Simulation summary

LDA predicts that Lu2Si3O9 (P6_3/mcm, hexagonal) has a density of 5.460 g/cc, an average distance from each atom to its closest neighbor of 1.709 Å, a lattice parameter along the a axis of 6.326 Å, a c lattice constant of 10.15 Å and an average nearest-neighbor distance at the 6-coordinate Lu site of 2.241 Å.

LDA (VWN) predicts that LiBiSCl2 (Cmcm, orthorhombic) has a calculated band gap E_g of 2.20 eV.

PBEsol gives a 2D slab of VSe2 (in-plane ε_xx = ε_yy = +0.8%) (remark: not the ground state) a lowest zone-centre optic mode frequency (negative when imaginary) of 144.5 1/cm.

HSE06@PBE predicts that LaLuAl2O6 (R32) has a calculated band gap E_g of 7.00 eV.

PBE gives A-type Y2O3 a calculated band gap E_g of 4.23 eV. Experimentally, Y2O3 (Ia-3) has a band gap of 5.6 eV (approximate value).

PET-OMat-S (machine-learned potential) predicts that CdHg4S5 (I-4m2, tetragonal) has a single-crystal elastic constant C44 of 25.76 GPa, a VRH Poisson's ratio of 0.342, an isotropic aggregate V_P of 3.284 km/s, a S-wave velocity of the polycrystalline material of 1.608 km/s and a Debye temperature from elastic wave velocities of 179.7 K.

PBE gives HfW3Mo2N6 (C2/m) a lattice parameter along the a axis of 14.94 Å, a cell parameter along the b axis of 2.900 Å, a c lattice constant of 5.788 Å, a density of 13.32 g/cc, an average distance from each atom to its closest neighbor of 2.186 Å and an angle β between the conventional lattice vectors a and c of 90.12 deg.

r2SCAN predicts that cubic K2MnF6 has an average volume per atom of 14.8 A^3/atom.

PBEsol gives cristobalite-type BAsO4 ((001)-plane biaxial strain: +3%) an energy difference ΔE with respect to the unstrained lattice of 3.910 meV/atom and a mean biaxial stress (tension positive) of 1.939 GPa.

PET-OMat-S (machine-learned potential) predicts that InGaP2 (P3m1, trigonal) (+1% strain applied along the [11-20] axis) has an energy difference ΔE with respect to the unstrained lattice of 0.678 meV/atom and a σ (uniaxial, tension positive) of 0.931 GPa.

PBE gives Pb2ZrTiO6 (P4mm, tetragonal) (+1.6% strain applied along the [100] axis) a calculated band gap E_g of 2.29 eV.

BLYP gives HfTi2VO8 (Pm, monoclinic) (+0.8% strain applied along the [100] axis) a largest local magnetic moment (spin contribution) of 0.982 Bohr magnetons.

PBE predicts that Sn3GeSi2N8 (Pm) (+1.5% uniaxial strain along [010]) has an electron effective mass m* of 0.23 m_e.

PBE predicts that Li2NiCo3O8 (R3m, rhombohedral) has a D(E) averaged from about 0.4 eV below to about 0.4 eV above E_F of 0.573 states/eV per atom, a near-E_F spin polarization of 19.31 % and a largest local magnetic moment (spin contribution) of 1.507 Bohr magnetons.

MACE-MPA-0 (machine-learned potential) predicts that GeSi3 (P3m1, trigonal) (-1.6% strain applied along the [0001] axis) has an energy difference ΔE with respect to the unstrained lattice of 3.055 meV/atom and a σ (uniaxial, tension positive) of -2.886 GPa.

PBEsol gives LaHfNO2 (Imma) a calculated lowest direct band-gap energy E_dir of 2.185 eV. In the lab, LaHfNO2 (Pnma) shows a band gap of 3.35 eV.